compound	space group	system	method	remark	result	experiment
rhombohedral Hf₂ZrN₂	R3m, no. 160	-	DFT-r2SCAN	-	lattice constant a 3.214 Å; lattice constant c 23.75 Å	-
tetragonal InGa₂AlSb₄	I4̄, no. 82	-	DFT-r2SCAN	-	lattice constant a 6.255 Å; lattice constant c 12.47 Å	-
Al3BP2As2	Pmm2	Cd substituting for Al (next to 4 As), 1 in 12	DFT-r2SCAN	-	lattice constant a 3.737 Å; lattice constant b 3.739 Å; lattice constant c 11.17 Å; mean distance from the doped site to its 4 nearest neighbours 2.560 Å; change in volume per atom 0.963 %	-
Mg2Sn2PAs3	C2	-	DFT-r2SCAN	-	lattice constant a 13.23 Å; lattice constant b 6.065 Å; lattice constant c 6.028 Å	-
Mn₃Co	-	(0001)-oriented film, thickness ≈ 8 Å	DFT-PBEsol	-	lattice constant a 4.906 Å; mean distance to the nearest neighbour 2.300 Å; height between the outermost atoms 5.819 Å	-
rhombohedral Sb₂Se₂Te	R3m, no. 160	As_Sb defect (next to 3 Se and 3 Te), 1 out of 14	r2SCAN+D3(BJ)	-	lattice constant a 4.098 Å; mean distance from the doped site to its 6 nearest neighbours 2.932 Å; change in volume per atom -0.781 %	-
stannite copper zinc germanium selenide	-	Si_Se defect, 1 out of 16	DFT-r2SCAN	-	lattice constant a 5.559 Å; lattice constant c 11.23 Å; change in volume per atom -0.376 %	-
monoclinic MgCdIn₄O₈	C2/m, no. 12	-	DFT-r2SCAN	-	lattice constant a 10.99 Å; lattice constant b 6.449 Å; lattice constant c 6.348 Å	-
orthorhombic CsClF₂	Pnnm, no. 58	-	DFT-r2SCAN	-	lattice constant a 5.543 Å; lattice constant b 7.642 Å; lattice constant c 4.982 Å	-
Nb5Co	P4/mmm	-	DFT-r2SCAN	-	lattice constant a 3.238 Å; lattice constant c 9.531 Å; density 8.700 g/cm³; mean distance to the nearest neighbour 2.767 Å; mean distance from Co to its 8 nearest neighbours 2.708 Å	-
cubic Ni₃Sn₇	Im3̄m, no. 229	-	DFT-r2SCAN	-	lattice constant a 9.344 Å	-
tetragonal Ca₂RhPt₃Sn₄	P4̄m2, no. 115	-	DFT-r2SCAN	-	lattice constant a 4.430 Å; lattice constant c 11.13 Å	-
phi-AgIn₂	-	Hg_In defect, 1 out of 16	DFT-r2SCAN	-	lattice constant a 6.841 Å; lattice constant c 5.777 Å; mean distance from the doped site to its 15 nearest neighbours 3.380 Å; change in volume per atom 0.004 %	-
monoclinic KIBr₆	C2/m, no. 12	-	DFT-PBEsol	-	lattice constant a 8.471 Å; lattice constant b 11.71 Å; lattice constant c 6.489 Å	-
inverse Heusler Mn2CoGe	F-43m	-	DFT-PBEsol	doubtful	lattice constant a 5.648 Å; density 8.899 g/cm³; mean distance to the nearest neighbour 2.446 Å; mean distance from Mn to its 8 nearest neighbours 2.446 Å	a = 5.8 Å (polycrystal, powder XRD)
tetragonal HfTa₃C₄	I4/mmm, no. 139	vanadium-on-Ta substitution (site 1 of 2), 1 out of 12	DFT-r2SCAN	-	lattice constant a 4.489 Å; lattice constant c 8.964 Å; mean distance from the doped site to its 6 nearest neighbours 2.225 Å; change in volume per atom -0.873 %	-